DFT results

crystal  symmetry  system  experiment  theory  remark  result
Cd2SnS3  Immm  -  -  DFT-HSE06  doubtful: it includes the strain energy of another functional's geometry  enthalpy of formation -0.50 eV atom⁻¹
LuTaN2O  P4mm  at 10 GPa  -  WC  -  conduction-band effective mass 0.21 m₀
RuAuCu4  Pmmm  -  -  PET-OMat-S (machine-learned potential)  -  Hill-averaged shear modulus G_H 39.14 GPa; E_VRH 108.3 GPa; ν_H 0.383; polycrystalline longitudinal sound velocity 4.244 km/s; polycrystalline transverse sound velocity 1.847 km/s; Debye temperature (elastic) 262.0 K
L10 CoPt  P4/mmm  +1.12% shear strain between [100] and [001]  unstrained CoPt (P4/mmm): net moment 1.2 μB/atom  DFT-HSE06  doubtful: it relaxed to a cell whose proportions differ from the given one's by over 8%  magnetic moment 1.33 μ_B/atom
Hf-Pd-Ga compound HfPdGa  #189  -  -  DFT-PBEsol  -  elastic stiffness c44 92.27 GPa; ν_H 0.321; polycrystalline longitudinal sound velocity 4.575 km/s; polycrystalline transverse sound velocity 2.348 km/s; Debye temperature (elastic) 305.9 K
V-Sn compound VSn₄  #121  [100] axis strained by +2%, remaining dimensions unchanged  -  DFT-r2SCAN  -  calculated energy gap 0.00 eV
ScNb4  C2/m  -  -  DFT-PBEsol  -  volume 18.2 Å^3/atom
titanium vanadium oxide (TiV₃O₈)  #6  -  -  HSEsol  -  calculated energy gap 2.03 eV
Ti-Ta-Mo-Cu compound Ti₂TaMoCu₂  #99  -  -  EAM (force field)  -  Hill-averaged shear modulus G_H 51.79 GPa; E_VRH 136.5 GPa; elastic stiffness c11 161.6 GPa; elastic stiffness c12 103.0 GPa; elastic stiffness c13 107.7 GPa; elastic stiffness c33 161.5 GPa
MnS₆F₂  #12  moments aligned ferromagnetically  -  DFT (LDA)  -  magnetic moment 0.56 μ_B/atom
Hf₂NiCu₃AlGa  #156  at 5 GPa  -  DFT-PBEsol  -  DOS near E_F (about ±0.4 eV) 0.421 states/eV per atom
yttrium platinum silicide (Y₂Pt₅Si₂)  #123  -  -  DFT-PBEsol  without LO-TO splitting  top zone-centre optical mode 464 cm^-1
CS₁₄  #166  at 0.5 GPa  -  r2SCAN+rVV10  -  conduction-band effective mass 0.60 m₀
C22H18N4O6S2  P21/c  +0.5% uniaxial strain along [100]  -  HSE06+D3  -  calculated energy gap 2.10 eV
α-MoB  -  -  volume 10.23 Å³/atom (diffraction)  SCAN+rVV10  -  volume 10.2 Å^3/atom
Ba-Mg-Ag compound BaMg₆Ag₄  #187  -  -  r2SCAN+D4  doubtful: it includes the strain energy of another functional's geometry  enthalpy of formation -0.15 eV atom⁻¹